Calculated properties

compound, symmetry, system, functional, remark, calculated band gap [eV], observed
hexagonal Mo5Si3C, "P6_3/mcm, #193", -, r2SCAN, -, 0.00, -
hexagonal TmAl3C3, "P6_3/mmc, #194", -, HSE06, 4f levels left out, 0.69, -
rhombohedral Tl6Se2S, "R-3, #148", -, HSE06+D3, -, 0.00, -
ilmenite-type NiMnO3, R-3, -, r2SCAN+U, -, 2.23, "NiMnO3 (rhombohedral, R-3): band gap = 2.2 eV (nanostructure, UV-visible absorption)"
monoclinic MnSnVO6, "P2/c, #13", -, r2SCAN+U+rVV10, -, 0.99, -
trigonal CoPt2Te4, "P3m1, #156", -, r2SCAN+rVV10, -, 0.00, -
triclinic Mn2FeMoO6, "P1, #1", -, r2SCAN+U, -, 0.73, -
orthorhombic TiTaC, "Pmn2_1, #31", -, r2SCAN, -, 0.00, -
monoclinic NbRuS4, "Pm, #6", -, r2SCAN+rVV10, -, 0.31, -
hexagonal DyPtAu, "P-62m, #189", -, r2SCAN, 4f levels left out, 0.00, -
orthorhombic LaTiO2N, "Pna2_1, #33", -, r2SCANh, -, 2.81, -
cubic Ba2LaTaO6, "Fm-3m, #225", -, HSE06, -, 4.97, -
triclinic Li5Ca3GeN5, "P1, #1", -, HSE06, -, 2.85, -
triclinic NiN2O2F4, "P-1, #2", -, r2SCAN+rVV10, -, 0.53, -
orthorhombic Ga5Ge2, "Cmmm, #65", -, r2SCAN, -, 0.00, -
orthorhombic LiCd2InTe4, "Pmn2_1, #31", -, HSE06, -, 1.98, -
orthorhombic CuInTe2, "Pmc2_1, #26", -, r2SCAN+rVV10, -, 0.39, "CuInTe2 (chalcopyrite, I-42d): band gap = 0.95 eV (298 K)"
rhombohedral Ca3LaHfTa3O14, "R-3m, #166", -, r2SCAN, -, 3.26, -
triclinic BiSnGeO5, "P1, #1", -, r2SCAN+rVV10, -, 2.57, -
trigonal ScCoBi7, "P3m1, #156", -, r2SCAN+rVV10, -, 0.00, -
orthorhombic YAlO3, "Cmcm, #63", -, HSE06, -, 4.58, -
orthorhombic B6S, "Pbcm, #57", -, HSE06, -, 3.77, -
orthorhombic Be(NO3)F, "P2_12_12_1, #19", -, r2SCAN+rVV10, -, 4.21, -
monoclinic Sr2Ca2NiMnNb2O12, "Cc, #9", -, HSE06, -, 1.90, -
orthorhombic CsMn4SbS3, "Cmcm, #63", -, HSE06, -, 2.48, -
monoclinic V2O5, "Cm, #8", -, r2SCAN+rVV10, -, 0.09, "V2O5 (Pmmn): optical gap = 2.31 eV (powder, diffuse reflectance)"
orthorhombic SiTeI2, "Pna2_1, #33", -, r2SCAN, -, 2.54, -
PdGa2O5, C2/m, -, r2SCAN+rVV10, -, 1.78, -
tetragonal CuGaAlPN4, "I-4, #82", -, HSE06, -, 2.84, -
orthorhombic MgB2C2, "Cmce, #64", -, HSE06, -, 1.89, -
monoclinic Bi2ZrSnS6, "P2_1/m, #11", no spin, r2SCAN+rVV10, -, 1.13, -
cubic V2SiO4, "Fd-3m, #227", -, HSE06, -, 3.08, -